First-principles data

| Compound | Space group | Case | Method | Remark | Result | expt. |
|---|---|---|---|---|---|---|
| AlGa<sub>4</sub>Ag<sub>3</sub>Ca<sub>2</sub> | P-4m2, tetragonal | neutral Ca vacancy, 30-atom cell, from the pure elements | PET-MAD-S 1.6 (machine-learned potential) | - | defect formation energy 3.2 eV | - |
| Ag<sub>2</sub>LaCa<sub>2</sub>Ge<sub>2</sub> | - | (11-20) surface slab, about 11 Å thick (on the ordered crystal's own axes), with Li for the outermost Ag | vdW-DF-cx | - | density of states within about 0.2 eV of the Fermi level 0.474 states/eV per atom | - |
| Bi<sub>2</sub>Ru | Pnnm, orthorhombic | - | PBEsol | - | volume 23 Å³ per atom | - |
| Rb2Hg2SnI4 | I4/mmm | (101) surface, 12.5 Å film | HSE06 | - | mean distance to the nearest neighbour 3.255 Å; distance between the film's outermost nuclei 10.17 Å; shortest distance between two atoms 3.013 Å | - |
| Rb2PdCl3I | Amm2 | (110) surface, 4.1 Å film | sX-LDA | - | ionization potential 6.5 eV | - |
| Nb<sub>4</sub>BC<sub>7</sub> | P-6m2, hexagonal | - | HSE06 | - | density of states within about 0.4 eV of the Fermi level 0.264 states/eV per atom; highest zone-centre vibration of the computed cell 1151 cm⁻¹ | - |
| Bi<sub>2</sub>HgSn<sub>2</sub> | P-1, triclinic | - | HSE06 | doubtful: it includes the strain energy of another functional's geometry | energy of formation 0.1 eV per atom | - |
| niobium pentoxide | P-1, triclinic | - | PET-OMAD-S (machine-learned potential) | - | volume 14 Å³ per atom | Nb2O5 (C2/c): volume 11.91 Å³/atom (diffraction) |
| CrTi<sub>4</sub>N<sub>5</sub> | I4/mmm, tetragonal | - | PBEsol | not the ground state | volume 9 Å³ per atom | - |
| TeO3 | P6322 | Nb substituting for Te, 1 in 12 | r2SCAN | - | lattice constant a 4.790 Å; lattice constant c 4.472 Å; mean distance from the doped site to its 6 nearest neighbours 1.967 Å; change in volume per atom 1.396 % | - |
| RuTa<sub>15</sub> | Pm-3m, cubic | neutral Ta vacancy (site 1 of 4), 32-atom cell, Ru-rich | PET-OMAD-S (machine-learned potential) | - | defect formation energy 3.2 eV | - |
| indium vanadate-V | - | Zr atom occupying an In lattice site, 1 in 4 | r²SCAN+rVV10 | - | net spin moment of the cell 1 μB; largest spin moment on one atom 0.675 μB | - |
| ordered PbTe<sub>0.25</sub>Se<sub>0.75</sub> | C2/m, monoclinic | - | PBEsol | - | density 8.262 g/cm³; mean distance to the nearest neighbour 3.083 Å; lattice constant a 14.78 Å; lattice constant b 8.547 Å; lattice constant c 10.59 Å; β of the conventional cell 134.2 ° | - |
| Na6MgSn2 | C2/m | - | r2SCAN | - | volume 30 Å³ per atom | - |
| Sc4PdCu2Ga | R-3m | (10-10) surface, 6.6 Å film | HSE06 | doubtful: it includes the strain energy of another functional's geometry | surface energy 1.5 J/m² | - |
| Ru<sub>6</sub>TiSi<sub>5</sub> | C2/m, monoclinic | neutral Si vacancy (site 3 of 3), 36-atom cell | PBEsol | - | density of states within about 0.4 eV of the Fermi level 0.245 states/eV per atom | - |
| Rh<sub>3</sub>Hf<sub>2</sub>Y | P4/mmm, tetragonal | - | PET-OMat-S (machine-learned potential) | - | shear modulus (Hill average) 41.48 GPa; Young's modulus (Hill average) 113.1 GPa; elastic constant C11 176.6 GPa; elastic constant C12 126.6 GPa; elastic constant C13 105.2 GPa; elastic constant C33 216.2 GPa | - |
| CuAg<sub>2</sub>SbTe<sub>4</sub> | I-42m, tetragonal | - | SevenNet-l3i5 (machine-learned potential) | - | bulk modulus 36 GPa | - |
| zirconia | Pca2<sub>1</sub>, orthorhombic | vanadium atom occupying a Zr lattice site, 1 in 16 | DD-r²SCANH | - | computed widest gap near the Fermi level 3.944 eV; computed gap between filled and empty levels 3.944 eV; net spin moment of the cell 1 μB; largest spin moment on one atom 0.836 μB | undoped ZrO2 (P21/c): band gap 5.3 eV |
| Zn<sub>3</sub>La<sub>4</sub>Si<sub>5</sub> | P-6m2, hexagonal | Ag atom occupying a Zn lattice site (site 1 of 2), 1 in 9 | PET-OMAD-S (machine-learned potential) | - | substitution energy 0.1 eV | - |
| PtMoHf<sub>2</sub>Si<sub>2</sub> | Pmn2<sub>1</sub>, orthorhombic | (010) surface, 13.4 Å film | PBEsol | - | work function 4.8 eV | - |
| La2Al2Se | R-3m | (11-20) surface, 8.7 Å film | PBEsol | - | work function 3.5 eV | - |
| GaHg<sub>2</sub>AgSe<sub>4</sub> | I-42m, tetragonal | - | PET-OMat-S (machine-learned potential) | - | bulk modulus 45 GPa | - |
| GaCd<sub>3</sub>Pd<sub>8</sub> | P1, triclinic | - | r²SCAN+D3(BJ) | - | density of states within about 0.4 eV of the Fermi level 0.338 states/eV per atom; energy of mixing from Pd2Cd and Pd2Ga in the C2/m structure 2.044 meV/atom | - |